Ga6AlP5As2 (space group P1) was studied in DFT (r2SCAN), where its lattice constant a equals 3.903 Å, its lattice constant b equals 6.755 Å and its lattice constant c equals 11.69 Å.
Al5NiPd4 (space group P4/mmm) was studied in DFT (PBEsol), where its lowest optical phonon at the zone centre (negative if imaginary) equals 67.33 cm⁻¹.
Within DFT (r2SCAN), WNb2Si4Ge2 (space group C2) is found to have a mean distance from Si to its 14 nearest neighbours of 2.859 Å and a mean distance from Ge to its 14 nearest neighbours of 2.867 Å.
A carbon-for-oxygen substitution in SnLaO (space group P4/nmm) (1 out of 8) was studied in DFT (r2SCAN), where its substitution energy equals 8.16 eV.
In experiments on bulk Pb5S2I6 (C2/m), the band gap is 1.73 eV (diffuse reflectance). A 2D sheet of Pb5S2I6 (space group C2/m) (1-layer) was studied in hybrid DFT (HSE06), where its calculated band gap equals 3.02 eV.
The (110) surface plane of Zn5Cu4Pd (space group P4/mmm) (6.3-Å-thick slab) was studied in r2SCAN+D3(BJ) (remark: doubtful: the cells may differ in a second way, such as a distortion that only some of them made, so their differences needn't come from the stated change), where its work function equals 4.70 eV.
The (110) surface of Hf4NiGe4 (space group C2/m) (3.5 Å film) was studied in DFT (PBEsol), where its density of states within about 0.2 eV of the Fermi level equals 0.943 states/eV per atom.
The (10-10) surface plane of Al3RuHf2 (space group P63/mmc) (13.6-Å-thick slab) was studied in DFT (r2SCAN), where its work function equals 3.80 eV.
Within MACE-MPA-0 (machine-learned potential), a neutral selenium vacancy (next to 1 Cd and 3 Hg) in Hg2Cd2SSe3 (space group R3m) (relative to the pure elements, supercell of 32 atoms) is found to have a formation energy of 1.90 eV.
Within HSE12, a sulfur-for-oxygen substitution (3-fold site) in BiLuO4 (space group C2/c) (1 out of 16) is found to have a calculated widest gap near the Fermi level of 2.657 eV and a calculated gap between filled and empty levels of 2.165 eV.
Sc3SeS2 (space group Immm) was studied in DFT (PBEsol) (remark: without LO-TO splitting), where its highest zone-center phonon equals 337 cm⁻¹.
Hf2Ti5C2N5 (space group C2/m) was studied in hybrid DFT (HSE06), where its density of states within about 0.4 eV of the Fermi level equals 0.263 states/eV per atom.
Within rVV10, a 2D sheet of PdTeO3 (space group P21/m) (1-layer) is found to have a cleavage energy of 0.87 J/m².
The (10-10) surface plane of NiScMg (space group P-62m) (18.2-Å-thick slab) was studied in DFT (LDA), where its work function equals 3.49 eV.
The (001) surface of Ni8ZnSi2 (space group Immm) (5.3 Å film) was studied in DFT (LDA), where its magnetic moment equals 0.17 μB per atom.
The (010) surface of TiCoAl4 (space group Amm2) (9.8 Å film) was studied in vdW-DF3-opt2 (remark: doubtful: it includes the strain energy of another functional's geometry), where its surface energy equals 1.75 J/m².
A (001) film of MnGaSn (about 12 Å thick, with Ge for the outermost Sn) was studied in hybrid DFT (HSE06) (remark: doubtful), where its work function equals 4.74 eV.
The (110) surface plane of Al4NiPtRu2 (space group P4mm) (4.3-Å-thick slab) was studied in hybrid DFT (HSE06), where its density of states within about 0.2 eV of the Fermi level equals 0.429 states/eV per atom.
Within hybrid DFT (HSE06), the (101) surface of Nb3IrPt2 (space group P4/mmm) (5.5 Å film) (remark: doubtful: it includes the strain energy of another functional's geometry) is found to have a surface energy of 2.73 J/m².
Ni2Si (space group Pmmn) was studied in PBEsol+DMFT, where its largest lasting moment of a d shell in the paramagnet equals 0.038 μB and its largest instantaneous moment of a d shell equals 0.978 μB.
A neutral Ti vacancy (site 5 of 5) in Ti5Nb2C6N (space group P1) (28-atom cell) was studied in DFT (r2SCAN), where its mean outward shift of the defect site's first shell of neighbours equals 0.079 Å and its largest shift of a host atom equals 0.109 Å.
InCs2Br5 (space group P4/mmm) was studied in hybrid DFT (HSE06), where its formation energy equals -1.55 eV per atom.
Within N12-SX, Zr3Hf2Se10 (space group C2/m) is found to have a calculated band gap of 1.08 eV.
The (010) surface of RbLiCdS2 (space group C2/m) (6.3 Å film) was studied in DFT (r2SCAN), where its ionization energy equals 4.51 eV.